Calculated properties

At the PET-OMat-S+D3(BJ) (machine-learned potential) level, Mo2SSe2Te [Pm, no. 6] (-2% strain applied along the [010] axis) shows a volume of 20.0 Å³ per atom.
When ZnSiP2 (I-42d) is measured, the highest zone-centre phonon is 494 cm⁻¹ (optical phonon spectroscopy). According to PET-OMat-S (machine-learned potential), ZnSiP2 [P3m1] (remark: without LO-TO splitting) has a highest Γ-point phonon frequency of 499 cm-1.
At the DFT-PBEsol level, Ga2Se3 (gallium sesquiselenide) [P6122, no. 178] shows an a of 6.670 Å, a unit-cell parameter c of 19.16 Å, a D_calc of 5.079 g/cm³, an average nearest-neighbor distance ⟨dNN⟩ of 2.389 Å, a min. Se–1NN distance of 2.355 Å and a longest Se–X distance (X = first-shell neighbor) of 2.495 Å.
According to DFT-HSE06, In3Cu5O4 [Pm] (at 4.5 GPa) has a calculated minimum direct band gap of 0.272 eV.
At the DFT-PBE level, Mo9PtNiCu [P4mm, no. 99] (biaxial ε∥ = +2.4%, (001) plane) shows an electronic density of states near the Fermi level (within about 0.4 eV) of 0.802 states/eV per atom.
At the DFT-PBE level, Zr2N2O [P21/m] (started as P21/m) shows a volume of 12.9 Å³ per atom.
At the DFT-PBE level, rock-salt CdTe [Fm-3m] shows a density of states at the Fermi energy of 0.523 states/eV per atom and an avg. Fermi velocity vF of 4.928 10⁵ m/s.
According to DFT-PBE, Pd3Pt3GeSi2 [P-6, no. 174] has a formation energy of -0.64 eV atom⁻¹.
At the DFT-PBE level, L21 TmAg2In shows a net spin moment of 0.35 μ_B/atom.
At the DFT-PBEsol level, Cd4ZnS3Se2 [R3m] (+0.8% biaxial strain in the (0001) plane) shows a volume of 25.2 Å³ per atom.
According to DFT-PBE, InAuSb2 [R3m, no. 160] has an electronic density of states near the Fermi level (within about 0.2 eV) of 0.660 states/eV per atom and an avg. Fermi velocity vF of 5.732 10⁵ m/s.
At the PBE+D3(BJ) level, Ga2SiTe [P3m1, no. 156] ((0001) in-plane biaxial strain of +2%, no out-of-plane cell relaxation) shows an average nearest-neighbor distance ⟨dNN⟩ of 2.519 Å, a min. Te–1NN distance of 2.760 Å and a longest Te–X distance (X = first-shell neighbor) of 2.879 Å.
At the HSE06@PBE level, a sheet of W3S4Se2 shows a calculated band-gap energy of 2.38 eV.
According to DFT-r2SCAN, TiMo3 [Cmmm, no. 65] has a volume of 15.8 Å³ per atom.
According to DFT (LDA), Pb2Si3C4Ge [R3m, no. 160] has a volume of 15.0 Å³ per atom.
According to rVV10, RbKAl2Cl8 [Cmmm] has a lowest q = 0 optical phonon frequency ν_opt (minus sign if imaginary) of -66.48 cm-1.